crystal & space group & case & experimental value & functional & remark & computed bandgap [eV] \\
\hline
Ga2TeSe & P-6m2 & at 3 GPa & GaTe0.5Se0.5 (alloy, monoclinic, C2/m): band gap = 1.8 eV (nanostructure, photoluminescence) & r²SCAN+D3(BJ) & - & 0.65 \\
LiNbO$_{3}$ (LN) & P4mm, no. 99 & - & LiNbO3 (R3c): optical gap = 3.7 eV (single crystal) & GW (G0W0 from PBE) & - & 3.38 \\
HfZrO$_{4}$ & P2$_{1}$/c, no. 14 & - & - & DFT (PBEsol) & - & 3.71 \\
Zn$_{3}$MgO$_{4}$ & I$\bar{4}$2m, no. 121 & under biaxial strain of -1.5% in the (100) plane & Zn3MgO4 (alloy, P63mc): band gap = 3.83 eV (film, optical absorption) & DFT (PBE) & - & 1.28 \\
In$_{8}$P$_{7}$As & R3, no. 146 & uniaxial [0001] strain of -2.4% & - & PBE0@PBE & doubtful: the step to a band edge, which was taken from another method's bands, may not hold here & 0.42 \\
SnGeSi$_{2}$O$_{8}$ & Pmmm, no. 47 & uniaxial [010] strain of +0.8% & - & HSE06@PBE & - & 4.21 \\
LiSb$_{3}$O$_{8}$ & P2$_{1}$/c, no. 14 & - & - & AM05 & - & 1.14 \\
Zr$_{2}$Hf$_{3}$N$_{5}$ & R$\bar{3}$m, no. 166 & pressurized to 4 GPa & - & MS2 & - & 0.00 \\
BaSb2O6 & P-31m & - & - & DFT-LDA & - & 2.95 \\
ZrPCl & P3m1, no. 156 & under biaxial strain of +2.4% in the (0001) plane & - & PBE+D3(BJ) & - & 1.76 \\
layered perovskite Ta$_{2}$SrLi$_{2}$O$_{7}$ & I4/mmm, no. 139 & - & band gap = 3.9 eV (powder, diffuse reflectance) & DFT (PBE) & - & 2.27 \\
Zn2AsBr & R3m & +2.25% uniaxial strain along [11-20], other dimensions held & - & HSE06 hybrid DFT & doubtful: the step to a band edge, which was taken from another method's bands, may not hold here & 0.00 \\